Calculated properties

PBE+D3(BJ) gives monoclinic ordered InP0.25Sb0.75 (No. 8) (biaxially strained by +0.8% in the (010) plane) a theoretical electronic band gap of 0.00 eV. r²SCAN gives orthorhombic In3GaAlP5 (No. 44) (shear strain of +3.6% between the [100] and [010] directions) a mean distance to the closest neighbouring atom of 2.451 Å, a distance from phosphorus to the closest atom in its first coordination shell of 2.393 Å and a maximum distance from P to its first-shell neighbors of 2.542 Å. PBEsol predicts that tetragonal CrReS6 (No. 83) (under an applied pressure of 10 GPa) has a theoretical electronic band gap of 0.00 eV. PBE gives YScInN3 (I4mm) (-3% biaxial strain in the (100) plane) a strain energy Es of 28.04 meV per atom and an average in-plane normal stress (+ tensile, − compressive) of -11.70 GPa. PBE predicts that VAlO3 (R-3) (-4.5% biaxial strain in the (0001) plane) has a total magnetic moment per atom of 0.20 μ_B/atom. PET-OMat-S (machine-learned potential) predicts that MgCoO2 (P4/mmm) has a B0 of 103 GPa. PBE predicts that tetragonal MnAu4 (No. 87) has a total magnetic moment per atom of 0.83 μ_B/atom. When it is measured, the saturation moment per atom is 0.83 μB (Ni4Mo type, extrapolated to 0 K). PBE predicts that monoclinic YAl3O6 (No. 12) (biaxially strained by -1.5% in the (001) plane) has a theoretical direct gap Eg,dir of 4.636 eV. PBE gives trigonal TaSi3C4 (No. 156) (uniaxial strain ∥ [0001]: +1.6%, transverse dimensions constant) a mean distance to the closest neighbouring atom of 1.938 Å, a distance from tantalum to the closest atom in its first coordination shell of 2.055 Å and a maximum distance from Ta to its first-shell neighbors of 2.202 Å. r²SCAN gives MgCu2-type ThRu2 (biaxially strained by -1% in the (001) plane) a volume of 18.5 Å^3/atom. In the lab, unstrained ThRu2 (Fd-3m) shows a volume of 18.67 Å³/atom (diffraction). TPSS gives rhombohedral ordered Na0.6Li0.4F (No. 166) a theoretical electronic band gap of 7.25 eV. PET-OMat-S (machine-learned potential) predicts that Sn3S2Se (Immm) (on the lattice of Pb3S2Se) (remark: without LO-TO splitting) has an ω_max(Γ) of 160 cm-1. r²SCAN predicts that rhombohedral ordered Mg0.5Zn0.5O (No. 166) (ε_[0001] = -2%, uniaxial) has a strain energy Es of 3.563 meV per atom and a uniaxial stress (+ tensile, − compressive) of -5.944 GPa. HSEsol predicts that trigonal ordered Mg0.25Zn0.75S (No. 156) (+3% equibiaxial strain in (0001), other strain components zero) has a theoretical electronic band gap of 3.23 eV. As measured, Mg0.25Zn0.75S (alloy, P63mc) has a band gap of 3.95 eV (film, 300 K, optical transmission). SCAN gives orthorhombic Al3InSb2As2 (No. 25) a volume of 27.1 Å^3/atom. optB86b-vdW gives SrCaTi2O6 (P4/mmm) (remark: doubtful) a hole effective mass mh* harmonically averaged over directions of 1.164 m₀. PBE gives a 2D slab of Y2C2IBr (uniaxially strained by +1% along a shortest lattice vector) a cell length a of 3.884 Å, a b-axis length of 7.159 Å, a mean distance to the closest neighbouring atom of 2.221 Å, a separation of the outermost nuclei along the surface normal of 6.785 Å, a distance from bromine to the closest atom in its first coordination shell of 2.905 Å and a maximum distance from Br to its first-shell neighbors of 3.090 Å. PBEsol gives tetragonal TaNbO5 (No. 107) (remark: doubtful) a hole effective mass mh* harmonically averaged over directions of 1.458 m₀. PBEsol predicts that rhombohedral RhCo4 (No. 166) (ε_[0001] = +1%, uniaxial) has a cell length a of 2.525 Å, a cell length c of 30.66 Å, a ρ of 9.963 g/cm³, a mean distance to the closest neighbouring atom of 2.457 Å, a distance from cobalt to the closest atom in its first coordination shell of 2.440 Å and a maximum distance from Co to its first-shell neighbors of 2.601 Å. r²SCAN predicts that orthorhombic ordered Ti0.5Zr0.5O2 (No. 65) has a formation enthalpy of -3.46 eV per atom. When ZrTiO4 (Pbcn) is measured, the formation enthalpy is -2024.1 kJ/mol, or -3.4964 eV/atom (298 K). PBE+D3(BJ) gives trigonal ordered MoS1.5Se0.5 (No. 156) (ε_[1-100] = -1.5%, uniaxial) (remark: without LO-TO splitting) an ω_max(Γ) of 464 cm-1. PBE predicts that cubic Li2LaIn (No. 225) has a cell length a of 7.129 Å, a ρ of 4.906 g/cm³ and a mean distance to the closest neighbouring atom of 3.087 Å. SevenNet-0 (machine-learned potential) predicts that tetragonal LuTaSe4 (No. 115) has a volume of 23.3 Å^3/atom. r²SCAN predicts that tetragonal ordered Cd0.5Zn0.5Te (No. 115) (+2.4% equibiaxial strain in (110), other strain components zero) (remark: without LO-TO splitting) has an ω_max(Γ) of 158 cm-1.